HSE06 gives AgAsO2 (C2) a computed bandgap of 3.7 eV.
HSE06 predicts that Cs2CrH5 (P4/mmm) has a computed bandgap of 3.5 eV.
r2SCAN+D4 predicts that Y4As3 (I-43d) has a computed bandgap of 0.0 eV.
HSE06 gives Ba24GeNb15O64 (R3m) a computed bandgap of 0.0 eV.
DD-RSH-CAM with spin-orbit coupling predicts that AgGeSiP3 (Cc) has a computed bandgap of 0.5 eV.
G0W0 with spin-orbit coupling predicts that Rb4In2Te5 (P-1) has a computed bandgap of 2.7 eV.
r2SCAN predicts that LaAlGe2O7 (P21/c) has a computed bandgap of 4.2 eV.
HSE06 gives Gd3AlO6 (Cmc21) a computed bandgap of 5.8 eV.
HSE06 predicts that double perovskite Sr2ZnTeO6 (I4/m) has a computed bandgap of 3.5 eV. Measurements on Sr2ZnTeO6 (C2/m) find a band gap of 4.14 eV (powder, 298 K, diffuse reflectance).
DD-r2SCANH with spin-orbit coupling predicts that cubic perovskite SrSiO3 has a computed bandgap of 6.3 eV.
r2SCAN0 gives Hf7ZrO16 (Fm-3m) a computed bandgap of 6.3 eV.
HSE06 predicts that ZnAl2Se2S2 (C2) has a computed bandgap of 3.5 eV.
r2SCAN gives rutile VO2 (P42/mnm) a computed bandgap of 0.0 eV. Experimentally, VO2 (phase not stated) has a band gap of 0.6 eV (approximate value).
r2SCAN predicts that Ti24Mo8C24O (Pm) (without spin polarization) has a computed bandgap of 0.0 eV.
HSE06 gives ZnInAlO4 (R3m) a computed bandgap of 3.6 eV.
HSE06 gives ZnNiSi2O6 (C2/c) a computed bandgap of 5.3 eV.
r2SCAN+rVV10 predicts that Al2Te2Se (Cc) has a computed bandgap of 2.5 eV.
HSE06 gives Ti6Tl2O (I4/mmm) a computed bandgap of 0.0 eV.
r2SCAN gives Hg5SeS4 (R3m) a computed bandgap of 0.0 eV.
HSE06 gives rutile SnO2 a computed bandgap of 2.9 eV. Experiment gives it a band gap of 3.6 eV (300 K, optical).
r2SCAN gives PbMgCdO4 (Imma) a computed bandgap of 1.2 eV.
DD-r2SCANH with spin-orbit coupling gives (C4H4N2)(C2I2) (P-1) a computed bandgap of 4.4 eV.
r2SCAN predicts that Ce3NpO8 (R-3m) has a computed bandgap of 0.3 eV.
optB88-vdW gives 1T-TiSe2 a computed bandgap of 0.0 eV. As measured, it has a band gap of 0.07 eV.